When WTi(100) (space group #65) (slab thickness = 9.4 Å) is calculated with EAM (force field), the E$_{surf}$ is 2.25 J m⁻².
We ran DFT (PBE) on a (100) film of TiNiSi2 (about 8 Å thick (on the ordered crystal's own axes), with Hf for the outermost Ti) and found that its mean NN distance is 2.416 Å, its thickness t measured between outermost atomic centres is 6.085 Å and its distance from a substituent to the closest unsubstituted atom of the slab is 2.601 Å.
We ran DFT (PBEsol) on AlGa$_3$In$_2$P$_6$ (space group #8) and found that its cell parameter a is 14.66 Å, its unit-cell edge length b is 3.933 Å, its lattice constant c is 9.422 Å, its density ρ is 4.139 g cm⁻³, its mean NN distance is 2.385 Å and its conventional unit cell angle β is 105.8 degrees.
When cesium hexaiodostannate (Cs$_2$SnI$_6$) (space group #225) is calculated with DFT (PBE), the cell volume per atom is 48.6 Å3/atom. Measurements on it find a volume of 43.67 Å³/atom (293 K, diffraction).
When cubic STO is calculated with HSEsol, the computed largest energy gap near the Fermi level is 3.262 eV and the computed gap between the highest occupied and lowest unoccupied levels is 3.262 eV. In the lab, it shows a band gap of 3.2 eV (298 K).
When a neutral $\mathrm{V_{Al}}$ center (site 2 of 2) in defect chalcopyrite Al$_2$CdTe$_4$ (space group #82) (35-site supercell) is calculated with DFT (PBE), the average outward breathing displacement of the defect's nearest neighbours is -0.278 Å and the greatest distance moved by any host atom is 0.760 Å.
When a sheet of InS (space group P-6m2) (1 layer) is calculated with r²SCAN+D3(BJ), the ionisation energy is 6.70 eV.
When the (001) surface of LaLuO3 (space group Pnma) (11.6 Å film) is calculated with PBE+D3(BJ) (remark: doubtful: it includes the strain energy of another functional's geometry), the E$_{surf}$ is 1.52 J m⁻².
We ran DFT (PBE) on δ′-dititanium nitride(001) (slab thickness = 4.4 Å) and found that its N(E) within ~0.2 eV of E$_F$ is 0.599 states/eV per atom.
We ran MACE-MPA-0 (machine-learned potential) on TiZrHfN$_3$ (space group #44) and found that its bulk modulus B$_0$ is 258 GPa.
When PbCdSnSe3 (space group Cm) is calculated with DFT (PBEsol), the cell volume per atom is 25.7 Å3/atom.
We ran HSE06@PBE on a two-dimensional crystal of Bi$_3$SbS$_2$TeSe$_3$ (space group #8) (number of layers: 1) (remark: doubtful) and found that its conduction band minimum below the vacuum level is 4.93 eV.
We ran DFT (PBEsol) on BaSrH$_4$(101) (space group #123) (slab thickness = 7.1 Å) (remark: doubtful: it includes the strain energy of another functional's geometry) and found that its E$_{surf}$ is 0.30 J m⁻².
When a neutral $\mathrm{V_{S}}$ center (site 2 of 4) in Sn$_4$S$_5$Te$_3$ (space group #8) (supercell size: 24 atoms, reference: pure elements) is calculated with DFT (PBEsol), the E$_f$ is 1.24 eV.
We ran DFT-LDA on a slab model of the (100) surface of Al$_4$ZnPt (roughly 9 Å in thickness, outermost Al sites occupied by In) and found that its N(E) within ~0.2 eV of E$_F$ is 0.484 states/eV per atom.
We ran DFT (PBE) on the (001) surface plane of lutetium tantalate (LuTaO$_4$) (space group #13) (slab thickness = 10.5 Å) and found that its conduction band minimum below the vacuum level is 2.96 eV.